DFT results

cubic ReO3 in Pm-3m, +1.5% uniaxial strain along [111], other dimensions held | MS-B86bl | calculated bandgap energy: 0.00 eV [expt.: unstrained ReO3 (Pm-3m): band gap = 0 eV (a metal, no gap)]
H4PbNCl3 in R3, no. 146 | HSE06 hybrid DFT | calculated bandgap energy: 3.49 eV
Ca2Sn2SbP in P4mm, no. 99 | HSE06 hybrid DFT | calculated bandgap energy: 0.00 eV
CaAg4P2 in Cmmm, no. 65, +0.8% equibiaxial strain in (001) | r2SCAN meta-GGA | calculated bandgap energy: 0.00 eV
SrNi in P63/mmc | v2-sregTM | calculated bandgap energy: 0.00 eV
Ba4PBiO in I4mm | HSE06 hybrid DFT | calculated bandgap energy: 1.15 eV
Mg3ZnO4 in Pm-3m, -1% biaxial strain in the (001) plane | HSE06 hybrid DFT | calculated bandgap energy: 4.10 eV
Hf2ZrAg in P4/mmm, no. 123, lattice parameters set to Hf2NbAg values | DFT-LDA | calculated bandgap energy: 0.00 eV